Calculations on chalcopyrite CuTlSe2 ((110) biaxial strain, ε = -0.75%) with PBE+D3(BJ) yield an average volume per atom of 25.6 Å³/atom. Experiment gives unstrained CuTlSe2 (I-42d) a volume of 24.81 Å³/atom (diffraction).